When NiRuTeO6 [P-31c] is calculated with r²SCAN+U, the m(Ni) is 1.73 μB, the m(Ru) is -1.12 μB and the m(O) is -0.05 μB.
When K2Pb2Te2S [C2/m] is calculated with r²SCAN+rVV10, the principal EFG component V<sub>zz</sub> at the K site is 2.37 ×10²¹ V/m², the electric field gradient asymmetry η at the potassium nucleus is 0.85, the absolute value of eQV_zz/h at the potassium nucleus is 3.45 MHz, the highest nuclear quadrupole resonance frequency of potassium is 1.92 MHz, the principal EFG component V<sub>zz</sub> at the Pb site is 12.0 ×10²¹ V/m² and the electric field gradient asymmetry η at the lead nucleus is 0.83.
We ran r²SCAN on monoclinic Ca<sub>2</sub>Rh<sub>2</sub>Ga<sub>3</sub>Sn [#8] and found that its ρλ figure of merit along the worst transport axis is 23.2 ×10⁻¹⁶ Ω m².
We ran r²SCAN+rVV10 on monoclinic MnPd<sub>2</sub>Te<sub>6</sub> [#12] and found that its partial DOS of Mn 3d states at E<sub>F</sub> per eV and Mn atom is 0.28, its partial DOS of Pd 4d states at E<sub>F</sub> per eV and Pd atom is 0.18, its partial DOS of Te 5s states at E<sub>F</sub> per eV and Te atom is 0.012 and its partial DOS of Te 5p states at E<sub>F</sub> per eV and Te atom is 0.45.
When monoclinic LiIn<sub>2</sub>GaI<sub>4</sub> [#10] is calculated with r²SCAN+rVV10, the Bader partial charge averaged over Li sites is 0.92 e, the Bader partial charge averaged over In sites is 0.62 e, the Bader partial charge averaged over Ga sites is 0.54 e and the Bader partial charge averaged over I sites is -0.68 e.
We ran r²SCAN+rVV10 on hexagonal Ca<sub>5</sub>As<sub>3</sub> [#193] and found that its minimum calcium–arsenic bond distance d<sub>min</sub> is 2.90 Å.
When tetragonal BaPt<sub>2</sub>Se<sub>3</sub> [#92] is calculated with r²SCAN+rVV10, the volume per atom is 27 Å³/atom.
When orthorhombic Mg<sub>2</sub>Co<sub>3</sub>Ga<sub>4</sub> [#69] is calculated with r²SCAN, the avg. Bader vol. (Mg) is 5.9 Å3, the avg. Bader vol. (Co) is 15.4 Å3 and the avg. Bader vol. (Ga) is 18.7 Å3.
We ran r²SCAN on rhombohedral SrPd<sub>12</sub>B<sub>6</sub> [#166] and found that its ε<sub>2</sub>^inter(3 eV) is 11 and its ε<sub>2</sub>^inter(5 eV) is 6.2.
We ran HSE06 on rhombohedral BaZnSbI [#166] and found that its computed lowest direct bandgap is 0.37 eV, its computed band gap with SOC is 0.15 eV and its computed spin-orbit-corrected direct band-gap energy is 0.17 eV.
We ran r²SCAN on tetragonal Nb<sub>5</sub>S<sub>4</sub> [#87] and found that its partial DOS of Nb 4d states at E<sub>F</sub> per eV and Nb atom is 0.81 and its partial DOS of S 3p states at E<sub>F</sub> per eV and S atom is 0.11.
We ran r²SCAN on orthorhombic YIrSi<sub>2</sub> [#63] and found that its elastic modulus c<sub>44</sub> is 50.7 GPa, its elastic modulus c<sub>55</sub> is 33.2 GPa and its elastic modulus c<sub>66</sub> is 59.0 GPa.
When monoclinic YRhZn<sub>11</sub> [#12] is calculated with r²SCAN, the partial DOS of Y 4d states at E<sub>F</sub> per eV and Y atom is 0.97, the partial DOS of Rh 4d states at E<sub>F</sub> per eV and Rh atom is 0.57 and the partial DOS of Zn 3d states at E<sub>F</sub> per eV and Zn atom is 0.009.
We ran r²SCAN on K2Pd3US6 [Fmmm] and found that its volume per atom is 24 Å³/atom. Measurements on it find a volume of 23.55 Å³/atom (89 K, diffraction).
We ran r²SCAN on orthorhombic KLiTiO<sub>3</sub> [#63] and found that its energy above the hull (EAH) is 2 meV atom⁻¹, its atomisation energy per atom is 5.37 eV atom⁻¹ and its crystal density is 3.14 g/cm^3.
When orthorhombic In<sub>2</sub>Ga<sub>3</sub>As<sub>3</sub>S<sub>3</sub> [#25] is calculated with r²SCAN+rVV10, the elastic modulus c<sub>11</sub> is 109 GPa, the elastic modulus c<sub>12</sub> is 12.2 GPa, the elastic modulus c<sub>13</sub> is 33.2 GPa, the elastic modulus c<sub>22</sub> is 86.3 GPa, the elastic modulus c<sub>23</sub> is 30.0 GPa and the elastic modulus c<sub>33</sub> is 67.5 GPa.